Calculated properties

compound; space group; system; functional; result; measured
theta-aluminum(III) oxide; #12; -; WC; average volume per atom 9.5 A^3/atom; volume = 9.37 Å³/atom (diffraction)
Ta3NbW2Ag2; Pmm2; at 6 GPa; MVS; N(E) within ~0.2 eV of E_F 0.778 states/eV per atom; -
B20 PtAl; -; uniaxial strain ε = +1% along [110]; r²SCAN+SOC; "N(E) within ~0.2 eV of E_F 0.191 states/eV per atom; energy difference ΔE with respect to the unstrained lattice 0.958 meV/atom; uniaxial stress σ (positive in tension) 2.085 GPa"; -
rhombohedral stannic sulfide (SnS2); #166; uniaxial strain ε = -1.2% along [1-100]; r²SCAN; theoretical energy gap 1.54 eV; unstrained SnS2 (CdI2 type, P-3m1): band gap = 2.21 eV (indirect, optical absorption)